{"formula": "Ba2BiSbO6", "sg": "R-3", "xc": "DD-RSH-CAM", "theoretical smallest direct gap [eV]": 4.902}
{"formula": "HfPt4S10 (hafnium platinum sulfide)", "sg": "C2/m", "xc": "r²SCAN+rVV10", "theoretical smallest direct gap [eV]": 1.176}
{"formula": "K3As (potassium arsenide)", "sg": "P63/mmc", "case": "using the K3P cell parameters", "xc": "HSE06 hybrid DFT", "theoretical smallest direct gap [eV]": 0.861}
{"formula": "Ge", "sg": "P43212", "case": "[110]–[001] shear strain: +3.38%", "xc": "TASK", "theoretical smallest direct gap [eV]": 1.034}
{"formula": "La3BiO3 (lanthanum bismuth oxide)", "sg": "C2/m", "xc": "HSE06 hybrid DFT", "theoretical smallest direct gap [eV]": 1.267}
{"formula": "SrNiBr6 (strontium nickel bromide)", "sg": "R-3m", "case": "using the RaNiBr6 cell parameters", "xc": "HSE06 hybrid DFT", "remark": "doubtful", "theoretical smallest direct gap [eV]": 0.690}
{"formula": "TiNBr", "sg": "R-3m", "case": "-3% uniaxial strain along [11-20]", "xc": "r²SCAN+D3(BJ)", "theoretical smallest direct gap [eV]": 1.408}
{"formula": "ordered In0.2Ga0.8P0.8Sb0.2", "sg": "R3m", "xc": "r²SCAN0", "theoretical smallest direct gap [eV]": 1.375}
{"formula": "LuWN3", "sg": "R3c", "xc": "HSE06 hybrid DFT", "theoretical smallest direct gap [eV]": 2.646}
{"formula": "Ca3Ga2O6 (calcium gallium oxide)", "sg": "I4/mmm", "case": "6 GPa", "xc": "HSE06 hybrid DFT", "theoretical smallest direct gap [eV]": 4.411}
{"formula": "Al5PSb4", "sg": "I-4", "case": "+2.4% biaxial strain in the (001) plane", "xc": "HSE06 hybrid DFT", "theoretical smallest direct gap [eV]": 2.109}
{"formula": "LaInCu2O4", "sg": "P-3m1", "xc": "mBEEF", "theoretical smallest direct gap [eV]": 1.127}
{"formula": "MgZn3S2Se2", "sg": "Amm2", "xc": "HSE06 hybrid DFT", "theoretical smallest direct gap [eV]": 2.843}
{"formula": "stannite-type Cu2ZnGeS4", "xc": "HISS", "theoretical smallest direct gap [eV]": 2.374, "measured": "band gap 2.25 eV (stannite, 300 K, direct)"}
{"formula": "Ca2Mg2AsS2Cl", "sg": "Imm2", "xc": "HSE06 hybrid DFT", "theoretical smallest direct gap [eV]": 2.820, "hole mass (harmonic mean over directions) [m_e]": 0.580}
{"formula": "NiAs-type MgSe", "xc": "DFT (PBEsol)", "theoretical smallest direct gap [eV]": 2.365, "measured": "MgSe (zinc blende, F-43m): band gap 4.05 eV (300 K)"}
{"formula": "Sr2SnO4", "sg": "Pbam", "xc": "HSE06 hybrid DFT", "theoretical smallest direct gap [eV]": 4.206, "measured": "Sr2SnO4 (Cmce): optical gap 4.6 eV (roughly, at an unstated temperature, by optical absorption)"}
{"formula": "BrF5", "sg": "Cmc21", "case": "3 GPa", "xc": "HISS", "theoretical smallest direct gap [eV]": 5.894}
{"formula": "CdSbP", "sg": "I212121", "case": "using the CdAsP cell parameters", "xc": "HSE06 hybrid DFT", "theoretical smallest direct gap [eV]": 1.401}
{"formula": "ordered YSc0.5In0.5N2", "sg": "Cmmm", "case": "7.5 GPa", "xc": "HSE06 hybrid DFT", "theoretical smallest direct gap [eV]": 1.887}
{"formula": "KAgMgS2 (potassium silver magnesium sulfide)", "sg": "P2/c", "xc": "r2SCAN meta-GGA", "theoretical smallest direct gap [eV]": 2.708}
{"formula": "Ba2CaS3 (barium calcium sulfide)", "sg": "P-3m1", "xc": "GLLB-SC", "theoretical smallest direct gap [eV]": 4.615}
{"formula": "Rb3AuC4N4", "sg": "R3c", "case": "using the K3AuC4N4 cell parameters", "xc": "HSE06 hybrid DFT", "theoretical smallest direct gap [eV]": 5.680}
{"formula": "AlAs (aluminum arsenide)", "case": "biaxial ε∥ = -0.75%, (001) plane", "xc": "HSE06 hybrid DFT", "theoretical smallest direct gap [eV]": 2.929, "measured": "unstrained AlAs (zincblende, F-43m): smallest direct gap 3.1 eV (low temperature)"}
{"formula": "BaAgBiSe3 (barium silver bismuth selenide)", "sg": "P21/m", "xc": "HSE06 hybrid DFT", "theoretical smallest direct gap [eV]": 1.589}
{"formula": "rock-salt BaTe", "sg": "Fm-3m", "case": "biaxial ε∥ = +3%, (110) plane", "xc": "HSE06@PBE", "theoretical smallest direct gap [eV]": 2.494}
{"formula": "Ca3N2 (calcium nitride)", "sg": "P-3m1", "xc": "r2SCAN meta-GGA", "theoretical smallest direct gap [eV]": 2.515, "measured": "Ca3N2 (α, anti-bixbyite, Ia-3): band gap 1.55 eV"}
{"formula": "HfSi5C6", "sg": "R3", "case": "biaxially strained by +3% in the (0001) plane, cell otherwise fixed", "xc": "DSH", "theoretical smallest direct gap [eV]": 3.229}
{"formula": "MgZn2S2Te", "sg": "P3m1", "case": "using the CdZn2S2Te cell parameters", "xc": "GW (G0W0 from HSE06)", "theoretical smallest direct gap [eV]": 1.923}
{"formula": "Sc2Tl2SSe3", "sg": "P3m1", "xc": "vdW-DF", "theoretical smallest direct gap [eV]": 1.355}
{"formula": "ordered Mg0.4Cd0.6S0.2Se0.8", "sg": "R3m", "case": "biaxially strained by +1.5% in the (0001) plane, cell otherwise fixed", "xc": "DFT (PBEsol)", "theoretical smallest direct gap [eV]": 0.978}
{"formula": "TlSnI3 (thallium tin iodide)", "sg": "R-3", "xc": "HSE06 hybrid DFT", "theoretical smallest direct gap [eV]": 2.970}